Computed values

| Crystal | Symmetry | System | Method | Remark | Result | experimental value |
|---|---|---|---|---|---|---|
| Cd3 Fe2 Ru1 | P4/mmm, No. 123 | - | HSE06 | - | heat of formation 0.27 eV per atom | - |
| RbMg4Sb3 | P4/mmm | - | HSE06 | without LO-TO splitting | top zone-centre optical mode 278 cm^-1 | - |
| Al2 Ga1 In1 Sb4 | P4̄2m, No. 111 | - | PBEsol | - | incompressibility 51 GPa | - |
| Ge2 Si2 Ti1 W1 | F222, No. 22 | - | PBEsol+DMFT | - | maximum long-time d-shell magnetic moment in the paramagnetic phase 0.103 Bohr magnetons; largest instantaneous d-shell moment m_inst 1.632 Bohr magnetons; m*/m_band 1.064 | - |
| ordered Ga₀.₅Al₀.₅As | Pmn2₁, No. 31 | - | PET-OMat-S (machine-learned potential) | - | heat of formation -0.40 eV per atom | - |
| Pt6 Ta1 V1 | Cmmm, No. 65 | +2.4% biaxial strain in the (001) plane, other dimensions held | PET-OMat-S (machine-learned potential) | - | lowest optical phonon frequency at Γ (imaginary shown as negative) 41.20 cm^-1 | - |
| Cu1 In1 Pd2 | P4/mmm, No. 123 | - | r2SCAN+rVV10 | - | V/N 15.0 A^3/atom | - |
| PO2 | Im-3 | - | LDA | - | V/N 13.4 A^3/atom | - |
| H6 Pd1 Rb2 | Fm3̄m, No. 225 | at 3 GPa | DD-PBE0 | - | computed Eg^dir 5.747 eV | - |
| Hf3 S2 Se3 Te1 | P1, No. 1 | - | rVV10 | - | heat of formation -1.32 eV per atom | - |
| Ti₂AuC MAX phase | - | - | LDA | - | V/N 13.2 A^3/atom | - |
| Ba3Sc3Ge2SbO14 | P321 | - | r2SCAN | - | lowest optical phonon frequency at Γ (imaginary shown as negative) -75.69 cm^-1; ⟨ε∞⟩ 3.376; n∞ (orientational average) 1.837; ne − no 0.022 | - |
| O12 Sc6 Te1 | R3̄, No. 148 | - | SOGGA11 | - | V/N 11.7 A^3/atom | - |
| Au1 C1 Cu1 Sc2 | P4/mmm, No. 123 | at 4 GPa | HSE06 | - | density of states within about 0.2 eV of the Fermi energy 0.389 states/eV per atom | - |
| strontium carbonate (SrCO₃) | R3m, No. 160 | - | MACE-MPA-0 (machine-learned potential) | - | V/N 13.7 A^3/atom | SrCO3 (Pnma): volume = 12.84 Å³/atom (diffraction) |
| As2 Cs1 Rb1 Zn2 | P3̄m1, No. 164 | - | LDA | doubtful: the gap is so narrow that the bands may be crossed or inverted | computed Eg^dir 0.123 eV | - |